Simulation summary

When Co$_{2}$AgSn in P4/mmm, tetragonal is calculated with MS0 (remark: doubtful: it includes the strain energy of another functional's geometry), the formation energy per atom is 0.12 eV atom⁻¹.
We ran PBEsol+DMFT on Co$_{4}$Ni$_{4}$N in I4/mmm, tetragonal (1/1 superlattice) and found that its largest local d moment surviving at long times in the paramagnet is 0.769 Bohr magnetons, its instantaneous d-shell moment (maximum over sites) is 1.598 Bohr magnetons and its effective mass enhancement is 2.437.
When a two-dimensional (2D) nanosheet of CaMgSbI (parallel-stacked bilayer, I on top of Sb) is calculated with r2SCAN, the computed energy gap is 1.89 eV.
When Cu2AlGaS4 in I-4 (1 + 1 superlattice) is calculated with PBEsol+D3(BJ), the median optical transition energy E$_{med}$ is 5.276 eV.
When ordered LiTa$_{0.5}$Nb$_{0.5}$FeSn in Pmn2$_{1}$, orthorhombic (2/2 superlattice) is calculated with mBJ (remark: doubtful), the m$_{h}$* (harmonic average over directions) is 0.906 m_0.
We ran HSE06 on TiGeO$_{4}$ in P2$_{1}$, monoclinic (4/4 superlattice) (remark: doubtful) and found that its m$_{h}$* (harmonic average over directions) is 2.819 m_0.
When TaNbS in P21/m (2 + 2 superlattice) is calculated with r2SCAN+D3(BJ), the volume is 16.8 Å^3/atom.
We ran r2SCAN on BaNiPdGa in P2$_{1}$/m, monoclinic (2/2 superlattice) and found that its mean separation ⟨d⟩ between palladium and its 6 closest neighbors is 2.605 Å and its mean separation ⟨d⟩ between nickel and its 6 closest neighbors is 2.523 Å.
We ran r2SCAN on Al$_{2}$Te$_{3}$ in I4$_{1}$md, tetragonal and found that its formation energy per atom is -0.54 eV atom⁻¹. In the lab, Al2Te3 (phase not stated) shows a formation enthalpy of -319 kJ/mol.
We ran SCAN on PbTiS3 in Pm-3m and found that its DOS within ~0.4 eV of E$_{F}$ is 0.244 states/eV per atom.
We ran PET-OMAD-S (machine-learned potential) on Sc$_{3}$Zr in P2$_{1}$/m, monoclinic and found that its formation energy per atom is -0.01 eV atom⁻¹.
When zinc-blende BP in F-43m is calculated with HSE06, the computed energy gap is 1.97 eV. As measured, it has a band gap of 2.0 eV (adamantine, 300 K).
We ran PBEsol on PdCuTe$_{2}$Se$_{2}$ in P2/m, monoclinic (3/3 superlattice) and found that its volume is 21.0 Å^3/atom.
We ran vdW-DF3-opt2 on ordered NbMo$_{2.5}$W$_{2.5}$ in P2/m, monoclinic (1/1 superlattice) and found that its DOS within ~0.4 eV of E$_{F}$ is 0.505 states/eV per atom.
We ran PBEsol on Co$_{2}$AgAl in P4/mmm, tetragonal and found that its computed energy gap is 0.00 eV.
When NbTiMoCo in P4mm, tetragonal is calculated with WC, the DOS within ~0.4 eV of E$_{F}$ is 0.934 states/eV per atom.
When YBiO$_{3}$ in P3m1, trigonal (1/1 superlattice) is calculated with DD-r2SCANH, the computed energy gap is 4.18 eV. In the lab, YBiO3 (defective fluorite-type cubic, Fm-3m) shows a smallest direct gap of 3.6 eV (film, spectroscopic ellipsometry and optical transmission).
When Ga$_{2}$Te$_{3}$ in I4$_{1}$md, tetragonal is calculated with PET-OMat-S (machine-learned potential), the volume is 37.2 Å^3/atom.
We ran r2SCAN+rVV10 on TiVMo$_{2}$Se$_{4}$Te$_{4}$ in P3m1, trigonal (2/2 superlattice) and found that its volume is 23.6 Å^3/atom.
When CaNiPdGeSi in P4/nmm, tetragonal (1/1 superlattice) is calculated with r2SCAN, the DOS within ~0.4 eV of E$_{F}$ is 0.492 states/eV per atom.
We ran PBEsol on TaW$_{3}$ in Immm, orthorhombic and found that its formation energy per atom is -0.09 eV atom⁻¹.
When K$_{6}$OSe$_{2}$ in P-3m1, trigonal is calculated with optB88-vdW, the electron effective mass m* is 0.30 m_0.
When BaLaCuS$_{3}$ in P2$_{1}$/m, monoclinic is calculated with r2SCAN, the computed energy gap is 1.06 eV.
When Cs$_{2}$NiRhS$_{4}$ in P2/m, monoclinic (3/3 superlattice) is calculated with r2SCAN, the DOS within ~0.4 eV of E$_{F}$ is 0.291 states/eV per atom, the spin polarization near the Fermi level is 87.68 % and the maximum site-projected spin moment is 0.967 Bohr magnetons.
We ran BLYP on ordered Mg$_{0.25}$Hg$_{0.25}$Cd$_{0.5}$Se in P222$_{1}$, orthorhombic (2/2 superlattice) and found that its electron effective mass m* is 0.06 m_0.
When CaNi2GeSi in P4/nmm is calculated with PBEsol+DMFT, the largest local d moment surviving at long times in the paramagnet is 0.061 Bohr magnetons, the instantaneous d-shell moment (maximum over sites) is 0.981 Bohr magnetons and the effective mass enhancement is 1.158.
We ran PET-OMAD-S (machine-learned potential) on AlSe in I4/mmm and found that its volume is 19.6 Å^3/atom.
When Zn2VS4 in I-4 is calculated with r2SCAN, the formation energy per atom is -0.86 eV atom⁻¹.
When PdNi$_{3}$ in P6$_{3}$/mmc, hexagonal is calculated with EAM (force field), the elastic constant C$_{44}$ is 38.46 GPa, the highest zone-center phonon frequency of the computed cell is 273.3 cm⁻¹, the Poisson's ratio (Voigt–Reuss–Hill average) is 0.342, the speed of sound (longitudinal, polycrystalline) is 4.716 km s⁻¹, the transverse acoustic velocity v$_{T}$ in polycrystalline form is 2.312 km s⁻¹ and the elastic-constant Debye temperature T$_{D}$ is 336.8 K.
When a sheet of Mn2Ga2Se5 (two layers, parallel, Se over a deeper Se) is calculated with rVV10, the net magnetization is 1.05 μB/atom.
We ran HSE06 on GdTi$_{2}$Ir$_{2}$ in I4/mmm, tetragonal (remark: doubtful: it includes the strain energy of another functional's geometry) and found that its formation energy per atom is -0.91 eV atom⁻¹.
When BaMg$_{2}$Pt in Cmcm, orthorhombic is calculated with MACE-MPA-0 (machine-learned potential), the volume is 27.2 Å^3/atom.